{"formula": "In3Al2GaP2As4", "sg": "C2", "xc": "GGA-PBE", "V/N [Å^3/atom]": 25.4}
{"formula": "scheelite-type SrMoO4", "xc": "GGA-PBE", "V/N [Å^3/atom]": 15.2, "observed": "volume 14.55 Å³/atom (diffraction)"}
{"formula": "AlOF", "sg": "No. 59", "xc": "PBE+D3(BJ)", "V/N [Å^3/atom]": 10.0}
{"formula": "MoTe4Br", "sg": "P-1", "xc": "rVV10", "V/N [Å^3/atom]": 31.2}
{"formula": "SrCdSnH2", "sg": "P3m1", "xc": "PET-OMat-S (machine-learned potential)", "V/N [Å^3/atom]": 19.8}
{"formula": "PtSeTe", "sg": "No. 156", "xc": "GGA-PBE", "V/N [Å^3/atom]": 23.3}
{"formula": "CsRbF2", "sg": "No. 123", "xc": "GGA-PBEsol", "V/N [Å^3/atom]": 24.4}
{"formula": "diamond cubic Si", "sg": "Fd-3m", "xc": "GGA-PBEsol", "V/N [Å^3/atom]": 20.1, "observed": "volume 20.02 Å³/atom (298 K, diffraction)"}
{"formula": "YNbO4", "sg": "P21", "xc": "r²SCAN", "V/N [Å^3/atom]": 12.0, "observed": "YNbO4 (C2/c): volume 12.22 Å³/atom (diffraction)"}
{"formula": "CoAl3", "sg": "No. 123", "xc": "GGA-PBEsol", "V/N [Å^3/atom]": 13.9}
{"formula": "SnSSe", "sg": "C2/m", "xc": "CHGNet 0.3.0+D3(BJ) (machine-learned potential)", "V/N [Å^3/atom]": 23.5}
{"formula": "Mg2SnZn9O12", "sg": "No. 157", "xc": "MACE-MPA-0 (machine-learned potential)", "V/N [Å^3/atom]": 12.9}